B2 RuAl
functional: revPBE
volume: 13.8 A^3/atom
experiment: volume = 13.39 Å³/atom (diffraction)